crystal	symmetry	functional	remark	maximum local spin moment [Bohr magnetons]	experiment
monoclinic pentavanadium octasulfide (V₅S₈)	C2/m	BEEF-vdW	doubtful: the moment doesn't fit the electron count, so bands are partly filled on this k-mesh	1.709	ordered moment = 1.5 μB (for V, neutron diffraction)